Computed values

cubic TiMnCo4 [F-43m] was studied in SOGGA, where its near-Fermi-level density of states (DOS, window half-width ≈ 0.4 eV) equals 1.172 states/eV per atom, its DOS spin polarization near EF equals -39.74 % and its max. atomic spin moment ms equals 3.309 Bohr magnetons.

cubic LiTcF6 [Fm-3m] was studied in r2SCAN-L, where its near-Fermi-level density of states (DOS, window half-width ≈ 0.4 eV) equals 0.997 states/eV per atom.

Au incorporated on the Pt sublattice in cubic Ti6PtSn [Pm-3] (1 in 4) was studied in r2SCAN+SOC, where its near-Fermi-level density of states (DOS, window half-width ≈ 0.4 eV) equals 1.045 states/eV per atom.

Ta2Sn4Pt2PSe15 [P3m1] (far pair) was studied in r2SCAN+rVV10, where its near-Fermi-level density of states (DOS, window half-width ≈ 0.4 eV) equals 0.297 states/eV per atom.

Within DFT-LDA, Te substituting for Se (next to 3 Y) in La3Y2Se6 [C2/m] (1 in 18) is found to have a near-Fermi-level density of states (DOS, window half-width ≈ 0.4 eV) of 0.362 states/eV per atom.

A neutral O vacancy (site 1 of 3) in Sr3Nb2O7 [I4/mmm] (24-atom cell) was studied in BEEF-vdW, where its near-Fermi-level density of states (DOS, window half-width ≈ 0.4 eV) equals 0.436 states/eV per atom.

A neutral Ir-on-Sc antisite (next to 4 Ir, 4 Pd and 6 Sc) in Sc4IrPd3 [P4/mmm] (32-atom cell) was studied in HISS, where its near-Fermi-level density of states (DOS, window half-width ≈ 0.4 eV) equals 0.431 states/eV per atom.

Within r²SCAN, Fe incorporated on the Rh sublattice in tetragonal ScRhCu2 [P4/mmm] (1 in 8) is found to have a near-Fermi-level density of states (DOS, window half-width ≈ 0.4 eV) of 0.223 states/eV per atom.

Within r²SCAN, tetragonal Ta2MoZn [P4/mmm] is found to have a near-Fermi-level density of states (DOS, window half-width ≈ 0.4 eV) of 0.442 states/eV per atom.

Ta substituting for Zr (site 1 of 3) in Zr5Ga2C3 [C2/m] (1 in 15) was studied in GGA-PBEsol (remark: doubtful: it relaxed to a cell whose proportions differ from the given one's by over 8%), where its near-Fermi-level density of states (DOS, window half-width ≈ 0.4 eV) equals 0.337 states/eV per atom.

Within HSE, Cd incorporated on the Ag sublattice (14-fold site) in tetragonal Ca2ScAg3 [P4/mmm] (1 in 12) is found to have a near-Fermi-level density of states (DOS, window half-width ≈ 0.4 eV) of 0.611 states/eV per atom.

Within r²SCAN, a neutral In-on-Ag antisite in AgIn2 [Fm-3m] (24-atom cell) (remark: doubtful) is found to have a near-Fermi-level density of states (DOS, window half-width ≈ 0.4 eV) of 0.370 states/eV per atom.

A neutral vacant Rh site in cubic RhPd7 [Fm-3m] (32-atom cell) was studied in HSE, where its near-Fermi-level density of states (DOS, window half-width ≈ 0.4 eV) equals 1.259 states/eV per atom.

A neutral Hf-on-Zr antisite in HfZrCTe [P-3m1] (32-atom cell) was studied in HSE, where its near-Fermi-level density of states (DOS, window half-width ≈ 0.4 eV) equals 0.214 states/eV per atom.

tetragonal diplatinum silicide [I4/mmm] was studied in MN12-SX, where its near-Fermi-level density of states (DOS, window half-width ≈ 0.4 eV) equals 0.209 states/eV per atom.

Ta substituting for Cu in Ba2CuO3 [Immm] (1 in 5) was studied in HSE12s, where its near-Fermi-level density of states (DOS, window half-width ≈ 0.4 eV) equals 0.109 states/eV per atom.

Within HSE, In incorporated on the Bi sublattice in cubic Ag4SnBi [F-43m] (1 in 4) is found to have a near-Fermi-level density of states (DOS, window half-width ≈ 0.4 eV) of 0.290 states/eV per atom.

A neutral Al-on-Si antisite in La3AuAl3Si2 [P31m] (27-atom cell) was studied in GGA-PBEsol, where its near-Fermi-level density of states (DOS, window half-width ≈ 0.4 eV) equals 0.487 states/eV per atom.

Within r2SCAN+rVV10, a neutral vacant O site (next to 1 Mn, 1 Rh and 1 Te) in monoclinic MnRh2TeO8 [P2/m] (24-atom cell) is found to have a near-Fermi-level density of states (DOS, window half-width ≈ 0.4 eV) of 0.301 states/eV per atom, a DOS spin polarization near EF of 36.18 %, a net spin magnetization integrated over the cell of 6.213 Bohr magnetons and a max. atomic spin moment ms of 3.285 Bohr magnetons.

Within HSE, a neutral vacant Al site (4-fold site) in trigonal IrAl6Si2 [P31m] (27-atom cell) is found to have a near-Fermi-level density of states (DOS, window half-width ≈ 0.4 eV) of 0.244 states/eV per atom.

Pt incorporated on the Ir sublattice (10-fold site) in hexagonal ZrIrSn [P-62c] (1 in 12) was studied in HSE03, where its near-Fermi-level density of states (DOS, window half-width ≈ 0.4 eV) equals 0.283 states/eV per atom.

Within r²SCAN, tetragonal iron digermanide [I4/mcm] is found to have a near-Fermi-level density of states (DOS, window half-width ≈ 0.4 eV) of 0.402 states/eV per atom, a DOS spin polarization near EF of -4.91 % and a max. atomic spin moment ms of 2.018 Bohr magnetons. In the lab, it shows an ordered moment of 1.2 μB (for Fe).

Within GGA-PBEsol, YMoO3 [Pnma] (remark: not the ground state) is found to have a near-Fermi-level density of states (DOS, window half-width ≈ 0.4 eV) of 0.499 states/eV per atom, a DOS spin polarization near EF of 26.26 % and a max. atomic spin moment ms of 0.454 Bohr magnetons.

Within BEEF-vdW, a neutral vacant Au site in tetragonal CaAuBi2 [P4/nmm] (32-atom cell) is found to have a near-Fermi-level density of states (DOS, window half-width ≈ 0.4 eV) of 0.548 states/eV per atom.